- In4Ti5Zn2Zr (space group I4mm): DFT (LDA) N(E) within ~0.4 eV of EF 0.942 states/eV per atom
- HfRe3S6Te2 (space group P3m1): vdW-DF3-opt2 N(E) within ~0.4 eV of EF 0.703 states/eV per atom
- YScS2 (space group P4/mmm): DFT (LDA) N(E) within ~0.4 eV of EF 0.483 states/eV per atom, G_Hill 54.96 GPa, isotropic Young's modulus in the Voigt–Reuss–Hill (VRH) scheme 141.8 GPa, highest Γ-point phonon frequency of the simulation cell 356.2 cm^-1, ΔH_mix relative to ScS (Fm-3m) and YS (Fm-3m) 44.34 meV/atom, Voigt-Reuss-Hill Poisson ratio ν_VRH 0.290
- Co3Pd4RuSi4 (space group I-42m): HSE12s (remark: doubtful: the cell isn't fully relaxed) N(E) within ~0.4 eV of EF 0.171 states/eV per atom, electron spin polarization in an energy window around EF -43.54 %, highest spin moment of any atom 2.123 μB, ΔH_mix relative to CoPdSi (P4/nmm) and RuPdSi (P4/nmm) -343.0 meV/atom
- Ba2La2InGa3Al4 (space group I4mm), on the lattice of Ba2Sr2InGa3Al4: DFT (r2SCAN) N(E) within ~0.4 eV of EF 0.635 states/eV per atom
- Al4NbTi3 (space group Pm): AM05 N(E) within ~0.4 eV of EF 0.688 states/eV per atom
- Ti2VBi (space group P4/mmm): hybrid DFT (HSE06) N(E) within ~0.4 eV of EF 0.651 states/eV per atom
- AgNi2Si (space group I4/mcm): hybrid DFT (HSE06) N(E) within ~0.4 eV of EF 0.280 states/eV per atom
- CoIrNb10 (space group C2/m): hybrid DFT (HSE06) N(E) within ~0.4 eV of EF 0.672 states/eV per atom, highest Γ-point phonon frequency of the simulation cell 256.7 cm^-1
- As2BaGe2Rh4Sr (space group Amm2): hybrid DFT (HSE06) N(E) within ~0.4 eV of EF 0.290 states/eV per atom, G_Hill 44.68 GPa, isotropic Young's modulus in the Voigt–Reuss–Hill (VRH) scheme 112.0 GPa, highest Γ-point phonon frequency of the simulation cell 267.2 cm^-1, Voigt-Reuss-Hill Poisson ratio ν_VRH 0.253, polycrystalline longitudinal elastic wave velocity vl 4.227 km/s
- AlPd2Sn3 (space group Pn-3m): DFT (r2SCAN) (remark: doubtful) N(E) within ~0.4 eV of EF 0.366 states/eV per atom, ΔH_mix relative to PdAl2 (Fm-3m) and PdSn2 (Fm-3m) 32.38 meV/atom
- ruthenium dioxide (space group P42/mnm): r2SCAN+D3(BJ) N(E) within ~0.4 eV of EF 0.597 states/eV per atom, ħω_p (directional average) 3.466 eV, bare in-plane plasma frequency ωp,ab 3.520 eV, c-axis Drude plasma frequency 3.353 eV, direction-averaged ρλ 13.93 10⁻¹⁶ Ω m², ρλ figure of merit for basal-plane transport 13.57 10⁻¹⁶ Ω m² [experiment: plasma energy = 5.22 eV (Drude term of Drude-Lorentz fit, bulk), plasma energy = 3.16 eV (in the basal plane, for light polarised along a, at 10 K and at room temperature, from optical reflectivity, on a single crystal)]
- CaIn3Sc2 (space group P2/m): HISS N(E) within ~0.4 eV of EF 0.550 states/eV per atom
- CoNiV10 (space group C2/m): r2SCAN+rVV10 N(E) within ~0.4 eV of EF 1.125 states/eV per atom
- CrGe4V3Zr4 (space group C2/m): optPBE-vdW N(E) within ~0.4 eV of EF 0.567 states/eV per atom
- C8Mo2Ti3Zr3 (space group P3m1): SCAN N(E) within ~0.4 eV of EF 0.514 states/eV per atom
- AgCu4Pt4Ti (space group Pmmm): DFT-PBEsol N(E) within ~0.4 eV of EF 0.524 states/eV per atom, G_Hill 70.49 GPa, isotropic Young's modulus in the Voigt–Reuss–Hill (VRH) scheme 189.4 GPa, highest Γ-point phonon frequency of the simulation cell 267.7 cm^-1, ΔH_mix relative to Pt4AgCu5 (Pmmm) and Pt4AgTi5 (Pmmm) -112.9 meV/atom, Voigt-Reuss-Hill Poisson ratio ν_VRH 0.344
- SSe5VZr2 (space group Cm): HSE06+D3(BJ) N(E) within ~0.4 eV of EF 0.115 states/eV per atom, electron spin polarization in an energy window around EF 70.13 %, highest spin moment of any atom 1.149 μB
- Hf3Se2 (space group I4/mmm): r2SCAN+rVV10 N(E) within ~0.4 eV of EF 0.322 states/eV per atom
- Hf2Ir6Sc3Zr (space group C2/m): DFT (r2SCAN) N(E) within ~0.4 eV of EF 0.495 states/eV per atom, highest Γ-point phonon frequency of the simulation cell 272.6 cm^-1, ΔH_mix relative to ScHfIr2 (Cmmm) and ScZrIr2 (Cmmm) 0.272 meV/atom
- Nb3CoIr2Al6 (space group Cmmm): HISS N(E) within ~0.4 eV of EF 0.220 states/eV per atom
- AgAl6CuNi4 (space group C2/m), in the unit cell of Ti4CuAgAl6: DFT (LDA) N(E) within ~0.4 eV of EF 0.465 states/eV per atom
- CoNb (space group P4/mmm): SOGGA N(E) within ~0.4 eV of EF 1.097 states/eV per atom
- AlPd2Ta (space group Cmmm): HISS+SOC N(E) within ~0.4 eV of EF 0.454 states/eV per atom
- BaCa4La2Ni2Sr (space group I4/mmm): optB86b-vdW N(E) within ~0.4 eV of EF 0.949 states/eV per atom, ΔH_mix relative to SrCa2LaNi (P4/mmm) and BaCa2LaNi (P4/mmm) -0.675 meV/atom
- Nb2TaV2 (space group Cm): r2SCAN+SOC N(E) within ~0.4 eV of EF 1.427 states/eV per atom, ΔH_mix relative to TaNb4 (I4/m) and TaV4 (I4/m) 45.78 meV/atom
- La4Pt4SbAs3 (space group Imm2): DFT (r2SCAN) N(E) within ~0.4 eV of EF 0.341 states/eV per atom, highest Γ-point phonon frequency of the simulation cell 223.5 cm^-1
- IrC2 (space group Immm): hybrid DFT (HSE06) N(E) within ~0.4 eV of EF 0.266 states/eV per atom
- Ti2Cd (space group Fmmm): hybrid DFT (HSE06) N(E) within ~0.4 eV of EF 0.425 states/eV per atom
- B2Ir2LuN (space group I4/mmm): r2SCAN+rVV10 N(E) within ~0.4 eV of EF 0.182 states/eV per atom
- Ba3Cr2S6 (space group I4/mmm): DFT (r2SCAN) N(E) within ~0.4 eV of EF 0.171 states/eV per atom, electron spin polarization in an energy window around EF 62.42 %, highest spin moment of any atom 2.786 μB
- AlCGaLaMn2 (space group P4mm): SCAN+rVV10 N(E) within ~0.4 eV of EF 0.415 states/eV per atom, electron spin polarization in an energy window around EF 25.44 %, highest spin moment of any atom 3.028 μB